Calculations on Co₇Rh (space group Fm3̄m, No. 225) (using the RhCu₇ cell parameters) with rSCAN yield a computed E_g of 0.00 eV. With PBEsol+SOC, we obtain for InFe (space group P6/mmm, No. 191) a computed E_g of 0.00 eV. With PBEsol+DMFT, we obtain for Ga₂AlPdSr₂ (space group P6̄m2, No. 187) a computed E_g of 0.00 eV. With LDA (VWN), we obtain for MgZrPdAg (space group F-43m) a computed E_g of 0.00 eV. Calculations on Al₄SrBaS₄Se₄ (space group C222, No. 21) (at a pressure of 4 GPa) with DD-RSH-CAM yield a computed E_g of 4.95 eV. With GW (G₀W₀@HSE06), we obtain for NbScSrBaO₆ (space group Cm, No. 8) a computed E_g of 4.96 eV. With GGA-PBEsol, we obtain for Ga₃In₃PAs₅ (space group Pmm2, No. 25) a computed E_g of 0.00 eV. Calculations on AgPdV₂S₄ (space group P3̄m1, No. 164) with GGA-PBEsol yield a computed E_g of 0.00 eV. Calculations on TlBr₂I (space group C2/m, No. 12) with HISS yield a computed E_g of 2.89 eV. Calculations on ZnIr₂V (space group P4/mmm, No. 123) with vdW-DF-C09 yield a computed E_g of 0.00 eV. Calculations on PdGe (space group P213) (at 10 GPa) with HSE12s yield a computed E_g of 0.00 eV. With rSCAN, we obtain for WZrTa₂C₂ (space group P3m1, No. 156) (using the Ta₂NbWC₂ cell parameters) a computed E_g of 0.00 eV. Calculations on Cu₂Ni₃Co (space group P3m1, No. 156) with PBEsol+SOC yield a computed E_g of 0.00 eV. With AM05, we obtain for Mg2ZnCdTe4 (space group Pm) (-2.4% biaxial strain in the (001) plane) a computed E_g of 1.61 eV. With rSCAN, we obtain for PdPt₃ (space group Cmmm, No. 65) a computed E_g of 0.00 eV. Calculations on Ra2ZrSnO6 (space group Fm-3m) (+2% biaxial strain in the (001) plane) with LC-ωPBE yield a computed E_g of 10.82 eV. With SCAN, we obtain for Ga₂InP₂As (space group I4̄m2, No. 119) (+1.2% (001) biaxial strain) a computed E_g of 1.03 eV. With DD-r2SCANH, we obtain for TeSe₂ (space group C2, No. 5) a computed E_g of 1.09 eV. Calculations on CaIn2SnO6 (space group R3) (+1.5% biaxial strain in the (10-10) plane, other dimensions held) with GGA-PBEsol yield a computed E_g of 1.57 eV. With HSE, we obtain for Al₂MgHf (space group P4/mmm, No. 123) (using the HfZnAl₂ cell parameters) a computed E_g of 0.00 eV. With GGA-PBEsol, we obtain for Sn₂AlPtBa (space group Imm2, No. 44) (using the BaPtInSn₂ cell parameters) a computed E_g of 0.00 eV. With SCAN, we obtain for NbAu₃Te₄ (space group P4̄3m, No. 215) (-3% (110) biaxial strain) a computed E_g of 1.03 eV. Calculations on Si2N2O (space group Cmc21) (-1.5% uniaxial strain along [001]) with r²SCAN yield a computed E_g of 5.73 eV. With r²SCAN, we obtain for InNi₄Ge₃ (space group Im3̄m, No. 229) (using the Ni₄AlGe₃ cell parameters) a computed E_g of 0.00 eV. Calculations on Al₂Co₃Nb (space group P4/mmm, No. 123) with HSEsol yield a computed E_g of 0.00 eV. Calculations on SiP (silicon phosphide) (space group C2/m, No. 12) with RS-DDH yield a computed E_g of 1.63 eV. In experiments on SiP (Cmc21), the band gap is 1.71 eV. With M08-SO, we obtain for NaInP2Se3S3 (space group P1) (on the lattice of NaAlP2Se3S3) a computed E_g of 4.55 eV. Calculations on TlAg₂PO₄ (space group I4̄2m, No. 121) (using the Na₂TlPO₄ cell parameters) with HSEsol yield a computed E_g of 3.19 eV. With PBEsol+U, we obtain for Mn₃Ba₂As₂O₂ (space group I4̄m2, No. 119) a computed E_g of 0.00 eV. With HSE12, we obtain for CuAu I a computed E_g of 0.00 eV. Calculations on Pd₆MgSc (space group P4/mmm, No. 123) with HSE yield a computed E_g of 0.00 eV. With HSE, we obtain for IrSbTe (space group Pmn2₁, No. 31) (remark: doubtful) a computed E_g of 0.48 eV.